Simulation summary

[PET-MAD-S 1.6 (machine-learned potential)] Cs₂WO₂F₄ (C2/m): volume per atom = 19.0 Å^3/atom
[DFT (LDA)] Na₂PdS₂ (Cmc2₁): effective mass of electrons = 0.65 m_0
[EAM (force field)] Mo₃Cu (Pm-3n): volume per atom = 15.5 Å^3/atom
[DFT (LDA)] TiS (P-6m2): wavenumber of the lowest-lying optical phonon at the Brillouin zone centre (negative if imaginary) = 354.3 1/cm
[PBEsol0] ordered Mg₀.₂₅Hg₀.₇₅S₀.₂₅Se₀.₅Te₀.₂₅ (Cm), (100) in-plane biaxial strain of +1.2%: computed minimum direct band gap = 1.199 eV
[r2SCAN+rVV10] Nb3Co2Cu (P-3m1), +2% uniaxial strain along [11-20]: electronic density of states near the Fermi level (within about 0.2 eV) = 0.824 states/eV per atom, strain energy per atom = 3.513 meV atom⁻¹, longitudinal stress in uniaxial tension (+) or compression (−) = 3.985 GPa
[hybrid DFT (HSE06)] 1T-palladium diselenide (P-3m1), +2% [0001] uniaxial strain (remark: without LO-TO splitting): maximum zone-center phonon frequency (no LO-TO splitting) = 250 1/cm; vs experiment: unstrained PdSe2 (orthorhombic puckered pentagonal layered, Pbca): highest zone-centre phonon = 271.5 cm⁻¹ (300 K, Raman)
[r2SCAN+D4] K₂InI₅ (C2): volume per atom = 48.7 Å^3/atom